Computed values

## Au2Br5K3 (I4/mmm)
HSEsol results
calculated minimum direct band gap: 2.212 eV

## Al4GaN2P3 (I-4m2), -0.5% strain applied along the [001] axis
DFT-r2SCAN results
calculated minimum direct band gap: 0.262 eV

## ordered TiRhSb0.75As0.25 (P-43m)
M06-SX results
calculated minimum direct band gap: 1.663 eV

## methane (CH4) (I-43m)
HSE06+D3 results
calculated minimum direct band gap: 9.451 eV

## KHBr2 (I4/mcm), +3% shear strain between [001] and [100]
DFT-r2SCAN results
calculated minimum direct band gap: 5.233 eV

## tetrabromosilane (SiBr4) (I-43m), under 2 GPa
HSE06+D3 results
calculated minimum direct band gap: 5.177 eV
reciprocal of the direction-averaged inverse hole effective mass: 1.121 m_0

## MgSeSnTe (P63mc)
rev-vdW-DF2 results
calculated minimum direct band gap: 1.174 eV

## HfSTe (Aem2)
r2SCAN+rVV10 results
remark: doubtful: the gap is so narrow that the bands may be crossed or inverted
calculated minimum direct band gap: 0.735 eV

## Br2Pb2Se (R-3m), -1.2% strain applied along the [1-100] axis
DFT-HSE06 results
calculated minimum direct band gap: 2.034 eV

## hafnium dioxide (HfO2) (I41/amd), cell parameters taken from AmO2
DFT-r2SCAN results
calculated minimum direct band gap: 4.503 eV
measured: unstrained HfO2 (monoclinic, P21/c): smallest direct gap 5.61 eV (powder, 300 K, diffuse reflectance)

## Xe (Im-3m), at 2 GPa
SCAN0 results
calculated minimum direct band gap: 8.544 eV
measured: Xe (solid, Fm-3m) at ambient pressure: band gap 9.28 eV (exciton absorption spectrum)

## alpha-lead monoxide (P4/nmm), [110] axis strained by +2%, remaining dimensions unchanged
DFT-r2SCAN results
calculated minimum direct band gap: 2.633 eV
measured: unstrained PbO (P4/nmm): smallest direct gap 2.84 eV (300 K, optical absorption)

## K2P2Rb2Zn (R-3m), +2.4% strain applied along the [1-100] axis
DFT-r2SCAN results
calculated minimum direct band gap: 1.322 eV

## F3O3Tl3W (R3), under 4 GPa
DFT-HSE06 results
calculated minimum direct band gap: 4.430 eV
reciprocal of the direction-averaged inverse hole effective mass: 2.044 m_0

## diantimony trioxide (Sb2O3) (P21/m)
HSE06+D3(BJ) results
calculated minimum direct band gap: 3.962 eV
measured: Sb2O3 (orthorhombic, Pccn): optical gap 3.3 eV

## PtS8SnTi2 (P3m1)
DFT (LDA) results
remark: doubtful: the gap is so narrow that the bands may be crossed or inverted
calculated minimum direct band gap: 0.378 eV